According to PET-MAD-S 1.6 (machine-learned potential), the (100) facet of BCu₂GaS₄ (I4̄, tetragonal) (5.1 Å thick film) has a γ_surf of 0.84 J/m². At the r²SCAN level, AlAg3 (Pm-3m) shows an electronic density of states near the Fermi level (within about 0.4 eV) of 0.286 states/eV per atom. At the r²SCAN level, ThHf2O6 (P-31m) shows a lattice constant a of 5.442 Å and a c lattice constant of 4.950 Å. According to MACE-MPA-0+D3(BJ) (machine-learned potential), a neutral interstitial Li atom (Liᵢ) in ordered ZnS₀.₅Se₀.₅ (P4̄m2, tetragonal) (32-atom cell, chemical potentials of the pure elements) has a formation energy of -0.65 eV. At the SevenNet-l3i5 (machine-learned potential) level, the (110) surface of half-Heusler NiMnSb (F-43m) (10.4 Å film) shows a γ_surf of 1.21 J/m². According to GGA-PBEsol, the (010) facet of GeSb₂SnTe₅ (Cm, monoclinic) (12.2 Å thick film) has a γ_surf of 0.23 J/m². According to MACE-MPA-0 (machine-learned potential), the (111) facet of L12 In₃Sc (Pm3̄m, cubic) (7.7 Å thick film) has a γ_surf of 0.62 J/m². At the GGA-PBE level, the (110) surface of rock-salt NaCl (Fm-3m) (14.1 Å film) shows an ionization energy of 6.26 eV. When NaCl (Fm-3m) is measured, the ionisation energy is 8.54 eV (photoelectric threshold). According to GGA-PBE, a neutral H interstitial in Zr3TiN4 (Pmmm) (32-atom cell, from the pure elements) has a formation energy of 1.52 eV. According to r²SCAN, Ti2AlN (P63/mmc) has a lattice constant a of 2.981 Å and a c lattice constant of 13.62 Å. In the lab, it shows a = 2.989, c = 13.614 Å (powder). At the LDA level, AlInO₃ (Cm, monoclinic) shows an atomic volume of 10.8 Å^3/atom. At the GGA-PBE level, substitutional C on the N site (CN) (next to 4 Hf and 2 Ti) in ordered Hf₀.₇₅Ti₀.₂₅N (Pm3̄m, cubic) (substituted fraction x = 1/16) shows a lattice constant a of 4.493 Å, an average distance from the dopant site to its 6 nearest neighbors of 2.213 Å and a volumetric strain based on volume per atom of 0.465 %. According to GGA-PBE, a (001) film of HfO2 (about 13 Å thick, with S for the outermost O) has a conduction band minimum below the vacuum level of 4.16 eV. At the r2SCAN+rVV10 level, the (100) facet of TiW₂ (Fmmm, orthorhombic) (4.8 Å thick film) shows a work function φ of 3.68 eV. According to GGA-PBEsol, Ge₂IrNi (Pmn2₁, orthorhombic) has an enthalpy of formation of -0.39 eV atom⁻¹. According to GGA-PBEsol, TaNbP2 (Pc) has a lowest zone-center optical phonon frequency (negative if imaginary) of 137.6 cm-1.